{"formula": "cubic ordered CaZr0.5Ti0.5O3", "sg": "Fm-3m, No. 225", "xc": "hybrid DFT (HSE06)", "computed bandgap energy [eV]": 4.00}
{"formula": "monoclinic ZnPbS2(010) surface", "sg": "Cm, No. 8", "case": "7.6 Å film", "xc": "PBE0@PBE", "remark": "doubtful: the cells may differ in a second way, such as a distortion that only some of them made, so their differences needn't come from the stated change", "computed bandgap energy [eV]": 3.57}
{"formula": "ScIn3Ga2Al2O12", "sg": "R3", "xc": "DFT-PBE", "computed bandgap energy [eV]": 2.49}
{"formula": "delafossite CuAlO2", "sg": "R-3m", "xc": "DFT-PBE", "computed bandgap energy [eV]": 1.99}
{"formula": "cubic SnTiBa2O6", "sg": "Fm-3m, No. 225", "xc": "DFT-PBE", "computed bandgap energy [eV]": 2.98}
{"formula": "HfSeS", "sg": "Cm", "case": "sheet, 2 layers", "xc": "HSE06@PBE", "computed bandgap energy [eV]": 1.72}
{"formula": "gamma-Si3N4", "sg": "Fd-3m, No. 227", "xc": "r²SCAN0", "computed bandgap energy [eV]": 5.87, "measured": "band gap 4.8 eV (c (cubic))"}
{"formula": "orthorhombic GeSi2O6", "sg": "C222, No. 21", "xc": "DFT-PBE", "computed bandgap energy [eV]": 4.68}
{"formula": "tetragonal NiFeYSi2", "sg": "I-4m2, No. 119", "xc": "DFT-PBEsol", "computed bandgap energy [eV]": 0.00}
{"formula": "monoclinic GaK3P2(110) surface", "sg": "C2/c, No. 15", "case": "21.8 Å film", "xc": "HSE06@PBE", "computed bandgap energy [eV]": 1.76}
{"formula": "trigonal CrPtSb2(10-10) surface", "sg": "P-3m1, No. 164", "case": "3.6 Å film", "xc": "DFT-PBEsol", "computed bandgap energy [eV]": 0.00}
{"formula": "ScInGa2O6", "sg": "P-3m1", "case": "(10-10) surface, 8.6 Å film", "xc": "DFT-PBEsol", "computed bandgap energy [eV]": 1.83}
{"formula": "monoclinic Zn2SrN2(110) surface", "sg": "P2/m, No. 10", "case": "5.1 Å film", "xc": "vdW-DF", "computed bandgap energy [eV]": 0.00, "measured": "bulk Zn2SrN2 (P-3m1): band gap 1.6 eV (powder)"}
{"formula": "Cd", "case": "(111) surface slab, about 13 Å thick, with Ge for the outermost Cd", "xc": "rSCAN", "computed bandgap energy [eV]": 0.00}
{"formula": "orthorhombic AlTa", "sg": "Cmmm, No. 65", "xc": "DFT (r2SCAN)", "computed bandgap energy [eV]": 0.00, "measured": "AlTa (phase not stated): band gap 0 eV (metallic, no gap)"}
{"formula": "o-HfO2", "sg": "Pca21, No. 29", "xc": "hybrid DFT (HSE06)", "computed bandgap energy [eV]": 5.99, "measured": "HfO2 (phase not stated): band gap 5.65 eV (indirect)"}
{"formula": "tetragonal ordered Cs0.5K0.5F", "sg": "P4/mmm, No. 123", "xc": "HSE06@PBE", "computed bandgap energy [eV]": 7.02}
{"formula": "monoclinic ordered Sc0.5Al0.5N", "sg": "Cm, No. 8", "xc": "DFT-PBEsol", "computed bandgap energy [eV]": 0.43}
{"formula": "monoclinic Sn4Cu3Au(010) surface", "sg": "C2/m, No. 12", "case": "10.5 Å film", "xc": "DFT (r2SCAN)", "computed bandgap energy [eV]": 0.00}
{"formula": "monoclinic HfGeO4", "sg": "Pc, No. 7", "xc": "HSEsol", "computed bandgap energy [eV]": 5.14}
{"formula": "orthorhombic Ta2O5(010) surface", "sg": "Cmmm, No. 65", "case": "13.1 Å film", "xc": "vdW-DF-cx", "computed bandgap energy [eV]": 0.82, "measured": "bulk Ta2O5 (phase not stated): band gap 4.2 eV (300 K)"}
{"formula": "NaHS", "sg": "P21/m", "case": "(110) surface, 8.7 Å film", "xc": "DFT (LDA)", "computed bandgap energy [eV]": 3.17}
{"formula": "orthorhombic ordered Ga0.5Al0.5N(100) surface", "sg": "Pmn21, No. 31", "case": "9.4 Å film", "xc": "DFT-PBEsol", "computed bandgap energy [eV]": 2.42}
{"formula": "tetragonal SnSi2(100) surface", "sg": "I-4m2, No. 119", "case": "4.1 Å film, hydrogen-capped", "xc": "HSE06@PBE", "computed bandgap energy [eV]": 2.05}
{"formula": "monoclinic AlInO3", "sg": "Cc, No. 9", "xc": "DFT-PBEsol", "computed bandgap energy [eV]": 2.14}
{"formula": "cubic Ir2MgSi(110) surface", "sg": "Fm-3m, No. 225", "case": "4.2 Å film", "xc": "DFT (r2SCAN)", "computed bandgap energy [eV]": 0.00}
{"formula": "rhombohedral Ag4Te3", "sg": "R-3m, No. 166", "xc": "PBE+D3(BJ)", "computed bandgap energy [eV]": 0.00}
{"formula": "rhombohedral CrNaSe2(11-20) surface", "sg": "R-3m, No. 166", "case": "3.8 Å film", "xc": "DFT (LDA)", "computed bandgap energy [eV]": 0.00}
{"formula": "CaF2", "case": "(010) surface slab, about 7 Å thick, with Cl for the outermost F", "xc": "HSEsol", "computed bandgap energy [eV]": 7.47}
{"formula": "cubic SrF2(111) surface", "sg": "Fm-3m, No. 225", "case": "16.6 Å film", "xc": "HSEsol", "computed bandgap energy [eV]": 8.34}
{"formula": "β-HgS(110) surface", "case": "16.7 Å film", "xc": "hybrid DFT (HSE06)", "computed bandgap energy [eV]": 1.04, "measured": "HgS (F-43m): optical gap 0.54 eV (film, absorption edge from transmission and reflection)"}
{"formula": "wurtzite HgTe", "sg": "P63mc", "case": "(11-20) surface, 9.2 Å film", "xc": "hybrid DFT (HSE06)", "computed bandgap energy [eV]": 1.47, "measured": "bulk HgTe (F-43m): band gap 0 eV (a semimetal, at an unstated temperature)"}